Calculated properties

Within DFT (r2SCAN), PbHgSe2 [P3m1] is found to have a theoretical minimum direct band gap of 0.525 eV.
Within DFT (r2SCAN), InAlPSb [P2221, orthorhombic] is found to have a m_h* (harmonic average over directions) of 0.177 m₀, a G_Hill of 32.97 GPa, an E_Hill of 83.97 GPa, a polycrystalline Poisson's ratio ν (Hill average) of 0.274 and a H_V (empirical estimate) of 4.978 GPa.
La2GeSi [Amm2, orthorhombic] was studied in PET-OMAD-S (machine-learned potential) (remark: without LO-TO splitting), where its maximum zone-center phonon frequency (no LO-TO splitting) equals 237 1/cm.
Ca2SnO4 [Pnma] was studied in DFT (PBEsol) (remark: without LO-TO splitting), where its maximum zone-center phonon frequency (no LO-TO splitting) equals 663 1/cm.
Mg3CdZn2S6 [P3m1, trigonal] was studied in TM (remark: doubtful: it includes the strain energy of another functional's geometry), where its formation energy from the elements equals -1.08 eV per atom.
Within DFT-LDA, rhombohedral BaTiO3 (at 5 GPa) is found to have an average volume per atom of 11.9 A^3/atom. In the lab, BaTiO3 (R3m) at ambient pressure shows a volume of 12.83 Å³/atom (diffraction).
Within HSE06+D3(BJ), HfTeS4 [C2/m, monoclinic] is found to have an average volume per atom of 22.2 A^3/atom.
Within DFT-LDA, SrAl2S4 [I422, tetragonal] (under biaxial strain of +1.6% in the (110) plane) is found to have an average volume per atom of 22.4 A^3/atom.
Within SCAN+rVV10, CaGeTe2 [Pm] is found to have a formation energy from the elements of -0.91 eV per atom.
Within PET-MAD-S 1.6 (machine-learned potential), MgHg2Zn2Te5 [I-4m2] is found to have an average volume per atom of 32.2 A^3/atom.
Within DFT (PBEsol), Y2Ni2GeSi [P-6m2, hexagonal] (at the lattice parameters of La2Ni2GeSi) (remark: without LO-TO splitting) is found to have a maximum zone-center phonon frequency (no LO-TO splitting) of 305 1/cm.
CsRbLiInH6 [P3m1, trigonal] was studied in PET-MAD-S 1.6 (machine-learned potential), where its average volume per atom equals 17.2 A^3/atom.
Within DFT (PBEsol), Sn3Ge3S2Te4 [Cm, monoclinic] is found to have a formation energy from the elements of -0.23 eV per atom.
Within vdW-DF-C09, SrAg2Se2 [P-3m1, trigonal] is found to have a theoretical band gap of 0.63 eV.
Within hybrid DFT (HSE06), CdTe [P42/mnm, tetragonal] is found to have a theoretical band gap of 1.63 eV. Measurements on CdTe (phase not stated) find a band gap of 1.44 eV (298 K, one of two polymorphs).
Within DFT-LDA, Bi3Sb2Se [P-3m1, trigonal] is found to have a formation energy from the elements of -0.07 eV per atom.
Within DFT (r2SCAN), Zr6Si2P [P-62m, hexagonal] is found to have an intrinsic resistivity at 300 K of 29.6 μΩ·cm.
ZnCdO2 [I-42d, tetragonal] (at 12 GPa) was studied in DD-r²SCANH, where its theoretical minimum direct band gap equals 1.944 eV.
Within r²SCAN+rVV10, Ta3W4Ti [Pmm2, orthorhombic] (remark: doubtful: it includes the strain energy of another functional's geometry) is found to have a formation energy from the elements of 0.08 eV per atom.
Within DFT (PBEsol), HfMoSn [I4mm, tetragonal] is found to have a formation energy from the elements of -0.21 eV per atom.
Sc2RuAg2 [I4/mmm, tetragonal] was studied in hybrid DFT (HSE06) (remark: without LO-TO splitting), where its maximum zone-center phonon frequency (no LO-TO splitting) equals 312 1/cm.
Within DFT (PBEsol), Ti2Ga [I4/mmm, tetragonal] is found to have an average volume per atom of 15.8 A^3/atom. Experiment gives Ti2Ga (P63/mmc) a volume of 16.15 Å³/atom (diffraction).
Within hybrid DFT (HSE06), MgAl2O4 spinel [Fd-3m] (-3% uniaxial strain along [111]) is found to have a theoretical minimum direct band gap of 7.181 eV.
InAl2N3 [I-4m2, tetragonal] was studied in DFT (r2SCAN), where its frequency of the lowest Γ-point optical mode (negative values denote imaginary frequencies) equals 161.0 1/cm, its isotropic average of the lattice thermal conductivity tensor at room temperature equals 98.66 W/mK, its κ_L (⊥ c, 300 K) equals 121.0 W/mK and its average lattice thermal conductivity of the isotopically pure crystal at room temperature equals 99.33 W/mK.
Within PET-OMat-S (machine-learned potential), ZnSnSbBi [R3m, rhombohedral] (remark: without LO-TO splitting) is found to have a maximum zone-center phonon frequency (no LO-TO splitting) of 172 1/cm.
Within PBEsol+SOC, Cr2Ni3Pt3 [Fmmm, orthorhombic] is found to have a net magnetic moment μ of 0.57 μ_B/atom.
Mg2InSbO6 [R3, rhombohedral] was studied in DFT (PBEsol), where its theoretical minimum direct band gap equals 2.439 eV.
Within DFT (PBEsol), Na2PtSe2 [Cmc21, orthorhombic] (+2.4% [010] uniaxial strain, lateral dimensions fixed) is found to have a theoretical minimum direct band gap of 1.343 eV.
Cs2HgSiSe4 [I-4, tetragonal] was studied in hybrid DFT (HSE06) (remark: without LO-TO splitting), where its maximum zone-center phonon frequency (no LO-TO splitting) equals 405 1/cm.
TiTaMo2 [Fm-3m] was studied in DFT (r2SCAN), where its average DOS within approximately ±0.2 eV of the Fermi level equals 1.188 states/eV per atom and its average band velocity magnitude at E_F equals 5.038 10⁵ m/s.
layered LiCoO2 was studied in DFT (r2SCAN), where its average volume per atom equals 7.9 A^3/atom. In experiments on it, the volume is 8.04 Å³/atom (298 K, diffraction).
BaCaPdCd [R3m, rhombohedral] was studied in DFT (PBEsol), where its bulk elastic modulus equals 27 GPa.